Computed values

At the PBEsol level, Sr₃P₁₄ (space group P2₁/c) (temperature: 300) shows a lattice thermal conductivity in its best direction at 300 K by the Boltzmann equation in PBEsol of 1.09 W/(m K), a mean lattice thermal conductivity with one isotope of each element at 300 K by the Boltzmann equation in PBEsol of 0.83 W/(m K), a share of the heat-carrying phonons' scattering that is by four-phonon collisions at 300 K by the Boltzmann equation in PBEsol of 9.4 %, a free path beyond which half of the heat is carried at 300 K by the Boltzmann equation in PBEsol of 9.9 nm, a lattice thermal conductivity along a at 300 K by the Boltzmann equation in PBEsol of 1.08 W/(m K) and a lattice thermal conductivity along b at 300 K by the Boltzmann equation in PBEsol of 0.66 W/(m K).

According to PBEsol, In₄Se₃ (space group Pnnm) (temperature: 300) has a lattice thermal conductivity in its best direction at 300 K by the Boltzmann equation in PBEsol of 0.94 W/(m K), a mean lattice thermal conductivity with one isotope of each element at 300 K by the Boltzmann equation in PBEsol of 0.64 W/(m K), a share of the heat-carrying phonons' scattering that is by four-phonon collisions at 300 K by the Boltzmann equation in PBEsol of 18.0 %, a free path beyond which half of the heat is carried at 300 K by the Boltzmann equation in PBEsol of 14.7 nm, a lattice thermal conductivity along a at 300 K by the Boltzmann equation in PBEsol of 0.52 W/(m K) and a lattice thermal conductivity along b at 300 K by the Boltzmann equation in PBEsol of 0.45 W/(m K). Measurements on In4Se3 (Pnnm) find a thermal conductivity of 1 W/(m K) (polycrystal, 298 K, spark plasma sintered, micron-sized grains).

At the PBEsol level, Ca₂GeO₄ (space group Imma) (temperature: 300) shows a lattice thermal conductivity in its best direction at 300 K by the Boltzmann equation in PBEsol of 8.16 W/(m K), a mean lattice thermal conductivity with one isotope of each element at 300 K by the Boltzmann equation in PBEsol of 6.82 W/(m K), a share of the heat-carrying phonons' scattering that is by four-phonon collisions at 300 K by the Boltzmann equation in PBEsol of 3.8 %, a free path beyond which half of the heat is carried at 300 K by the Boltzmann equation in PBEsol of 44.5 nm, a lattice thermal conductivity along a at 300 K by the Boltzmann equation in PBEsol of 8.16 W/(m K) and a lattice thermal conductivity along b at 300 K by the Boltzmann equation in PBEsol of 6.06 W/(m K). In the lab, Ca2GeO4 (cunyite, Pnma) shows a thermal conductivity of 3 W/(m K) (298 K, Cr4+-doped laser crystal).

According to PBEsol, TaCu₃Te₂Se₂ (space group Cmm2) (temperature: 300) has a lattice thermal conductivity in its best direction at 300 K by the Boltzmann equation in PBEsol of 4.89 W/(m K), a mean lattice thermal conductivity with one isotope of each element at 300 K by the Boltzmann equation in PBEsol of 4.71 W/(m K), a share of the heat-carrying phonons' scattering that is by four-phonon collisions at 300 K by the Boltzmann equation in PBEsol of 7.7 %, a free path beyond which half of the heat is carried at 300 K by the Boltzmann equation in PBEsol of 80.5 nm, a lattice thermal conductivity along a at 300 K by the Boltzmann equation in PBEsol of 4.89 W/(m K) and a lattice thermal conductivity along b at 300 K by the Boltzmann equation in PBEsol of 4.71 W/(m K).

According to PBEsol, Al₃AgAs₂Te₂ (space group P-4m2) (temperature: 300) has a lattice thermal conductivity in its best direction at 300 K by the Boltzmann equation in PBEsol of 3.95 W/(m K), a mean lattice thermal conductivity with one isotope of each element at 300 K by the Boltzmann equation in PBEsol of 3.13 W/(m K), a share of the heat-carrying phonons' scattering that is by four-phonon collisions at 300 K by the Boltzmann equation in PBEsol of 23.1 %, a free path beyond which half of the heat is carried at 300 K by the Boltzmann equation in PBEsol of 16.6 nm, a lattice thermal conductivity along a at 300 K by the Boltzmann equation in PBEsol of 3.95 W/(m K) and a lattice thermal conductivity along b at 300 K by the Boltzmann equation in PBEsol of 3.95 W/(m K).

At the PBEsol level, Ga₂Ag₂Te₃Se (space group C2) (temperature: 300) shows a lattice thermal conductivity in its best direction at 300 K by the Boltzmann equation in PBEsol of 1.73 W/(m K), a mean lattice thermal conductivity with one isotope of each element at 300 K by the Boltzmann equation in PBEsol of 1.69 W/(m K), a share of the heat-carrying phonons' scattering that is by four-phonon collisions at 300 K by the Boltzmann equation in PBEsol of 22.6 %, a free path beyond which half of the heat is carried at 300 K by the Boltzmann equation in PBEsol of 48.0 nm, a lattice thermal conductivity along a at 300 K by the Boltzmann equation in PBEsol of 1.68 W/(m K) and a lattice thermal conductivity along b at 300 K by the Boltzmann equation in PBEsol of 1.71 W/(m K).

At the PBEsol level, Cd₄HgTe₅ (space group R3m) (temperature: 300) shows a lattice thermal conductivity in its best direction at 300 K by the Boltzmann equation in PBEsol of 2.71 W/(m K), a mean lattice thermal conductivity with one isotope of each element at 300 K by the Boltzmann equation in PBEsol of 2.47 W/(m K), a share of the heat-carrying phonons' scattering that is by four-phonon collisions at 300 K by the Boltzmann equation in PBEsol of 36.2 %, a free path beyond which half of the heat is carried at 300 K by the Boltzmann equation in PBEsol of 90.6 nm, a lattice thermal conductivity along a at 300 K by the Boltzmann equation in PBEsol of 2.71 W/(m K) and a lattice thermal conductivity along b at 300 K by the Boltzmann equation in PBEsol of 2.71 W/(m K).

At the PBEsol level, CaAl2Sb2O7 (space group R-3) (temperature: 300) shows a lattice thermal conductivity in its best direction at 300 K by the Boltzmann equation in PBEsol of 4.29 W/(m K), a mean lattice thermal conductivity with one isotope of each element at 300 K by the Boltzmann equation in PBEsol of 3.73 W/(m K), a share of the heat-carrying phonons' scattering that is by four-phonon collisions at 300 K by the Boltzmann equation in PBEsol of 16.8 %, a free path beyond which half of the heat is carried at 300 K by the Boltzmann equation in PBEsol of 36.3 nm, a lattice thermal conductivity along a at 300 K by the Boltzmann equation in PBEsol of 4.29 W/(m K) and a lattice thermal conductivity along b at 300 K by the Boltzmann equation in PBEsol of 4.29 W/(m K).

According to PBEsol, ZnMoO4 (space group P2/c) (temperature: 300) has a lattice thermal conductivity in its best direction at 300 K by the Boltzmann equation in PBEsol of 5.26 W/(m K), a mean lattice thermal conductivity with one isotope of each element at 300 K by the Boltzmann equation in PBEsol of 3.56 W/(m K), a share of the heat-carrying phonons' scattering that is by four-phonon collisions at 300 K by the Boltzmann equation in PBEsol of 10.3 %, a free path beyond which half of the heat is carried at 300 K by the Boltzmann equation in PBEsol of 6.9 nm, a lattice thermal conductivity along a at 300 K by the Boltzmann equation in PBEsol of 3.49 W/(m K) and a lattice thermal conductivity along b at 300 K by the Boltzmann equation in PBEsol of 1.87 W/(m K).

At the PBEsol level, Ce₄NaS₅ (space group I4/m) (temperature: 300) (remark: without scattering by electrons or spins; metallic, and in good metals electrons carry most of the heat; the lattice part leaves out scattering by electrons, so may be too high) shows a lattice thermal conductivity in its best direction at 300 K by the Boltzmann equation in PBEsol of 49.59 W/(m K), a mean lattice thermal conductivity with one isotope of each element at 300 K by the Boltzmann equation in PBEsol of 36.87 W/(m K), a lattice thermal conductivity along a at 300 K by the Boltzmann equation in PBEsol of 29.60 W/(m K), a lattice thermal conductivity along b at 300 K by the Boltzmann equation in PBEsol of 29.60 W/(m K) and a lattice thermal conductivity along c at 300 K by the Boltzmann equation in PBEsol of 49.59 W/(m K).

At the PBEsol level, Th₃N₄ (space group R-3m) (temperature: 300) shows a lattice thermal conductivity in its best direction at 300 K by the Boltzmann equation in PBEsol of 6.84 W/(m K), a mean lattice thermal conductivity with one isotope of each element at 300 K by the Boltzmann equation in PBEsol of 6.21 W/(m K), a share of the heat-carrying phonons' scattering that is by four-phonon collisions at 300 K by the Boltzmann equation in PBEsol of 8.0 %, a free path beyond which half of the heat is carried at 300 K by the Boltzmann equation in PBEsol of 31.6 nm, a lattice thermal conductivity along a at 300 K by the Boltzmann equation in PBEsol of 6.84 W/(m K) and a lattice thermal conductivity along b at 300 K by the Boltzmann equation in PBEsol of 6.84 W/(m K).

At the PBEsol level, V₄MgCu₃O₁₄ (space group P1) (temperature: 300) (remark: without scattering by spins) shows a lattice thermal conductivity in its best direction at 300 K by the Boltzmann equation in PBEsol of 1.90 W/(m K), a mean lattice thermal conductivity with one isotope of each element at 300 K by the Boltzmann equation in PBEsol of 1.55 W/(m K), a lattice thermal conductivity along a at 300 K by the Boltzmann equation in PBEsol of 1.52 W/(m K), a lattice thermal conductivity along b at 300 K by the Boltzmann equation in PBEsol of 1.45 W/(m K) and a lattice thermal conductivity along c at 300 K by the Boltzmann equation in PBEsol of 1.87 W/(m K).

At the PBEsol level, WMgSr₂O₆ (space group I4/m) (temperature: 300) shows a lattice thermal conductivity in its best direction at 300 K by the Boltzmann equation in PBEsol of 2.22 W/(m K), a mean lattice thermal conductivity with one isotope of each element at 300 K by the Boltzmann equation in PBEsol of 2.03 W/(m K), a share of the heat-carrying phonons' scattering that is by four-phonon collisions at 300 K by the Boltzmann equation in PBEsol of 20.7 %, a free path beyond which half of the heat is carried at 300 K by the Boltzmann equation in PBEsol of 1.8 nm, a lattice thermal conductivity along a at 300 K by the Boltzmann equation in PBEsol of 1.91 W/(m K) and a lattice thermal conductivity along b at 300 K by the Boltzmann equation in PBEsol of 1.91 W/(m K).

According to PBEsol, Ag2InGaS4 (space group I-4) (temperature: 300) has a lattice thermal conductivity in its best direction at 300 K by the Boltzmann equation in PBEsol of 1.15 W/(m K), a mean lattice thermal conductivity with one isotope of each element at 300 K by the Boltzmann equation in PBEsol of 1.12 W/(m K), a share of the heat-carrying phonons' scattering that is by four-phonon collisions at 300 K by the Boltzmann equation in PBEsol of 34.2 %, a free path beyond which half of the heat is carried at 300 K by the Boltzmann equation in PBEsol of 24.8 nm, a lattice thermal conductivity along a at 300 K by the Boltzmann equation in PBEsol of 1.15 W/(m K) and a lattice thermal conductivity along b at 300 K by the Boltzmann equation in PBEsol of 1.15 W/(m K).

According to PBEsol, Y₂O₂Te (space group C2/c) (temperature: 300) has a lattice thermal conductivity in its best direction at 300 K by the Boltzmann equation in PBEsol of 5.72 W/(m K), a mean lattice thermal conductivity with one isotope of each element at 300 K by the Boltzmann equation in PBEsol of 4.41 W/(m K), a share of the heat-carrying phonons' scattering that is by four-phonon collisions at 300 K by the Boltzmann equation in PBEsol of 9.0 %, a free path beyond which half of the heat is carried at 300 K by the Boltzmann equation in PBEsol of 5.9 nm, a lattice thermal conductivity along a at 300 K by the Boltzmann equation in PBEsol of 2.18 W/(m K) and a lattice thermal conductivity along b at 300 K by the Boltzmann equation in PBEsol of 5.72 W/(m K).

According to PBEsol, chalcopyrite GaCuTe₂ (temperature: 300) has a lattice thermal conductivity in its best direction at 300 K by the Boltzmann equation in PBEsol of 12.94 W/(m K), a mean lattice thermal conductivity with one isotope of each element at 300 K by the Boltzmann equation in PBEsol of 13.18 W/(m K), a share of the heat-carrying phonons' scattering that is by four-phonon collisions at 300 K by the Boltzmann equation in PBEsol of 17.3 %, a free path beyond which half of the heat is carried at 300 K by the Boltzmann equation in PBEsol of 190.4 nm, a lattice thermal conductivity along a at 300 K by the Boltzmann equation in PBEsol of 12.89 W/(m K) and a lattice thermal conductivity along b at 300 K by the Boltzmann equation in PBEsol of 12.89 W/(m K). In the lab, it shows a thermal conductivity of 6.7 W/(m K) (300 K, less the electrons' part, lattice part).

At the PBEsol level, double perovskite MoNiBa₂O₆ (temperature: 300) (remark: without scattering by spins) shows a lattice thermal conductivity in its best direction at 300 K by the Boltzmann equation in PBEsol of 6.05 W/(m K), a mean lattice thermal conductivity with one isotope of each element at 300 K by the Boltzmann equation in PBEsol of 6.15 W/(m K), a lattice thermal conductivity along a at 300 K by the Boltzmann equation in PBEsol of 6.05 W/(m K), a lattice thermal conductivity along b at 300 K by the Boltzmann equation in PBEsol of 6.05 W/(m K) and a lattice thermal conductivity along c at 300 K by the Boltzmann equation in PBEsol of 6.05 W/(m K).

According to PBEsol, In₂Ag₂Te₃Se (space group C2) (temperature: 300) (remark: without scattering by electrons) has a lattice thermal conductivity in its best direction at 300 K by the Boltzmann equation in PBEsol of 1.99 W/(m K), a mean lattice thermal conductivity with one isotope of each element at 300 K by the Boltzmann equation in PBEsol of 1.93 W/(m K), a lattice thermal conductivity along a at 300 K by the Boltzmann equation in PBEsol of 1.99 W/(m K), a lattice thermal conductivity along b at 300 K by the Boltzmann equation in PBEsol of 1.99 W/(m K) and a lattice thermal conductivity along c at 300 K by the Boltzmann equation in PBEsol of 1.84 W/(m K).

At the PBEsol level, wolframite-type WMgO₄ (space group P2/c) (temperature: 300, grain: 20) shows a lattice thermal conductivity in its best direction at 300 K by the Boltzmann equation in PBEsol of 9.62 W/(m K), a mean lattice thermal conductivity with one isotope of each element at 300 K by the Boltzmann equation in PBEsol of 7.01 W/(m K), a share of the heat-carrying phonons' scattering that is by four-phonon collisions at 300 K by the Boltzmann equation in PBEsol of 5.0 %, a free path beyond which half of the heat is carried at 300 K by the Boltzmann equation in PBEsol of 27.4 nm, a lattice thermal conductivity along a at 300 K by the Boltzmann equation in PBEsol of 6.37 W/(m K) and a lattice thermal conductivity along b at 300 K by the Boltzmann equation in PBEsol of 4.90 W/(m K).

At the PBEsol level, cubic HgTe (space group F-43m) (temperature: 300) (remark: without scattering by electrons) shows a lattice thermal conductivity in its best direction at 300 K by the Boltzmann equation in PBEsol of 1.97 W/(m K), a mean lattice thermal conductivity with one isotope of each element at 300 K by the Boltzmann equation in PBEsol of 1.98 W/(m K), a lattice thermal conductivity along a at 300 K by the Boltzmann equation in PBEsol of 1.97 W/(m K), a lattice thermal conductivity along b at 300 K by the Boltzmann equation in PBEsol of 1.97 W/(m K) and a lattice thermal conductivity along c at 300 K by the Boltzmann equation in PBEsol of 1.97 W/(m K). As measured, it has a thermal conductivity of 2 W/(m K) (sphalerite, 300 K).

According to PBEsol, CdAg₂GeTe₄ (space group I-4) (temperature: 300) (remark: without scattering by electrons) has a lattice thermal conductivity in its best direction at 300 K by the Boltzmann equation in PBEsol of 1.41 W/(m K), a mean lattice thermal conductivity with one isotope of each element at 300 K by the Boltzmann equation in PBEsol of 1.40 W/(m K), a lattice thermal conductivity along a at 300 K by the Boltzmann equation in PBEsol of 1.39 W/(m K), a lattice thermal conductivity along b at 300 K by the Boltzmann equation in PBEsol of 1.39 W/(m K) and a lattice thermal conductivity along c at 300 K by the Boltzmann equation in PBEsol of 1.41 W/(m K).

According to PBEsol, Ga2AlN3 (space group Cmc21) (temperature: 300, grain: 20) has a lattice thermal conductivity in its best direction at 300 K by the Boltzmann equation in PBEsol of 116.60 W/(m K), a mean lattice thermal conductivity with one isotope of each element at 300 K by the Boltzmann equation in PBEsol of 118.64 W/(m K), a share of the heat-carrying phonons' scattering that is by four-phonon collisions at 300 K by the Boltzmann equation in PBEsol of 3.1 %, a free path beyond which half of the heat is carried at 300 K by the Boltzmann equation in PBEsol of 607.2 nm, a lattice thermal conductivity along a at 300 K by the Boltzmann equation in PBEsol of 105.48 W/(m K) and a lattice thermal conductivity along b at 300 K by the Boltzmann equation in PBEsol of 113.17 W/(m K).

According to PBEsol, Ga3AlN4 (space group Pm) (temperature: 300) has a lattice thermal conductivity in its best direction at 300 K by the Boltzmann equation in PBEsol of 159.47 W/(m K), a mean lattice thermal conductivity with one isotope of each element at 300 K by the Boltzmann equation in PBEsol of 146.64 W/(m K), a share of the heat-carrying phonons' scattering that is by four-phonon collisions at 300 K by the Boltzmann equation in PBEsol of 3.4 %, a free path beyond which half of the heat is carried at 300 K by the Boltzmann equation in PBEsol of 562.0 nm, a lattice thermal conductivity along a at 300 K by the Boltzmann equation in PBEsol of 122.23 W/(m K) and a lattice thermal conductivity along b at 300 K by the Boltzmann equation in PBEsol of 159.47 W/(m K).

According to PBEsol, AlGaTe₃ (space group Cc) (temperature: 300) has a lattice thermal conductivity in its best direction at 300 K by the Boltzmann equation in PBEsol of 2.88 W/(m K), a mean lattice thermal conductivity with one isotope of each element at 300 K by the Boltzmann equation in PBEsol of 2.40 W/(m K), a share of the heat-carrying phonons' scattering that is by four-phonon collisions at 300 K by the Boltzmann equation in PBEsol of 16.2 %, a free path beyond which half of the heat is carried at 300 K by the Boltzmann equation in PBEsol of 50.4 nm, a lattice thermal conductivity along a at 300 K by the Boltzmann equation in PBEsol of 2.47 W/(m K) and a lattice thermal conductivity along b at 300 K by the Boltzmann equation in PBEsol of 1.76 W/(m K).

According to PBEsol, SnAl₄Sb₂Te (space group I-42m) (temperature: 300) has a lattice thermal conductivity in its best direction at 300 K by the Boltzmann equation in PBEsol of 20.63 W/(m K), a mean lattice thermal conductivity with one isotope of each element at 300 K by the Boltzmann equation in PBEsol of 20.41 W/(m K), a share of the heat-carrying phonons' scattering that is by four-phonon collisions at 300 K by the Boltzmann equation in PBEsol of 15.2 %, a free path beyond which half of the heat is carried at 300 K by the Boltzmann equation in PBEsol of 320.1 nm, a lattice thermal conductivity along a at 300 K by the Boltzmann equation in PBEsol of 20.63 W/(m K) and a lattice thermal conductivity along b at 300 K by the Boltzmann equation in PBEsol of 20.63 W/(m K).

At the PBEsol level, chalcopyrite GaAgSe₂ (temperature: 300) shows a lattice thermal conductivity in its best direction at 300 K by the Boltzmann equation in PBEsol of 1.07 W/(m K), a mean lattice thermal conductivity with one isotope of each element at 300 K by the Boltzmann equation in PBEsol of 1.06 W/(m K), a share of the heat-carrying phonons' scattering that is by four-phonon collisions at 300 K by the Boltzmann equation in PBEsol of 32.4 %, a free path beyond which half of the heat is carried at 300 K by the Boltzmann equation in PBEsol of 11.2 nm, a lattice thermal conductivity along a at 300 K by the Boltzmann equation in PBEsol of 1.07 W/(m K) and a lattice thermal conductivity along b at 300 K by the Boltzmann equation in PBEsol of 1.07 W/(m K). In the lab, it shows a thermal conductivity of 1.1 W/(m K) (single crystal, in the basal plane).

At the PBEsol level, Al₂Ti₃O (space group P4₁32) (temperature: 300) (remark: without scattering by electrons; metallic, and in good metals electrons carry most of the heat; the lattice part leaves out scattering by electrons, so may be too high) shows a lattice thermal conductivity in its best direction at 300 K by the Boltzmann equation in PBEsol of 16.41 W/(m K), a mean lattice thermal conductivity with one isotope of each element at 300 K by the Boltzmann equation in PBEsol of 16.82 W/(m K), a lattice thermal conductivity along a at 300 K by the Boltzmann equation in PBEsol of 16.41 W/(m K), a lattice thermal conductivity along b at 300 K by the Boltzmann equation in PBEsol of 16.41 W/(m K) and a lattice thermal conductivity along c at 300 K by the Boltzmann equation in PBEsol of 16.41 W/(m K).

At the PBEsol level, chalcopyrite GaAgTe₂ (temperature: 300) shows a lattice thermal conductivity in its best direction at 300 K by the Boltzmann equation in PBEsol of 2.48 W/(m K), a mean lattice thermal conductivity with one isotope of each element at 300 K by the Boltzmann equation in PBEsol of 2.49 W/(m K), a share of the heat-carrying phonons' scattering that is by four-phonon collisions at 300 K by the Boltzmann equation in PBEsol of 24.6 %, a free path beyond which half of the heat is carried at 300 K by the Boltzmann equation in PBEsol of 104.9 nm, a lattice thermal conductivity along a at 300 K by the Boltzmann equation in PBEsol of 2.47 W/(m K) and a lattice thermal conductivity along b at 300 K by the Boltzmann equation in PBEsol of 2.47 W/(m K). Measurements on it find a thermal conductivity of 1 W/(m K) (chalcopyrite, 300 K).

At the PBEsol level, BeTe (space group F-43m) (temperature: 300) shows a lattice thermal conductivity in its best direction at 300 K by the Boltzmann equation in PBEsol of 84.52 W/(m K), a mean lattice thermal conductivity with one isotope of each element at 300 K by the Boltzmann equation in PBEsol of 173.25 W/(m K), a share of the heat-carrying phonons' scattering that is by four-phonon collisions at 300 K by the Boltzmann equation in PBEsol of 12.9 %, a free path beyond which half of the heat is carried at 300 K by the Boltzmann equation in PBEsol of 196.2 nm, a lattice thermal conductivity along a at 300 K by the Boltzmann equation in PBEsol of 84.52 W/(m K) and a lattice thermal conductivity along b at 300 K by the Boltzmann equation in PBEsol of 84.52 W/(m K).

At the PBEsol level, AlSc₃O₆ (space group Cmc2₁) (temperature: 300) shows a lattice thermal conductivity in its best direction at 300 K by the Boltzmann equation in PBEsol of 5.61 W/(m K), a mean lattice thermal conductivity with one isotope of each element at 300 K by the Boltzmann equation in PBEsol of 4.57 W/(m K), a share of the heat-carrying phonons' scattering that is by four-phonon collisions at 300 K by the Boltzmann equation in PBEsol of 8.9 %, a free path beyond which half of the heat is carried at 300 K by the Boltzmann equation in PBEsol of 18.0 nm, a lattice thermal conductivity along a at 300 K by the Boltzmann equation in PBEsol of 4.65 W/(m K) and a lattice thermal conductivity along b at 300 K by the Boltzmann equation in PBEsol of 3.44 W/(m K).